Comparing methods with experiment: pressure slope of the gap

zinc-blende ZnSe (F-43m): calculated: r2SCAN meta-GGA 65.9 meV/GPa | experiment: 70 meV/GPa (direct gap E0)
CdGeP2 chalcopyrite: calculated: r2SCAN meta-GGA 91.1 meV/GPa | experiment: 97 meV/GPa (300 K, absorption)
zinc-blende CuCl (F-43m): calculated: r2SCAN meta-GGA 37.6 meV/GPa | experiment: 18 meV/GPa
trigonal Se: calculated: r²SCAN+rVV10 -197 meV/GPa | experiment: -200 meV/GPa
zircon-type LuVO4 (I41/amd): calculated: r2SCAN meta-GGA 7.1 meV/GPa | experiment: 18.9 meV/GPa (by optical absorption, on a single crystal)
rock-salt PbTe (Fm-3m): calculated: r²SCAN+rVV10 -48.5 meV/GPa | experiment: -70 meV/GPa; -74 meV/GPa (295 K, direct gap, optical absorption edge)
zinc-blende InAs: calculated: r²SCAN+rVV10 90.6 meV/GPa | experiment: 100 meV/GPa (direct gap); 98 meV/GPa; 102 meV/GPa (direct gap)
chalcopyrite ZnGeAs2: calculated: r2SCAN meta-GGA 92.6 meV/GPa | experiment: 97 meV/GPa (direct gap)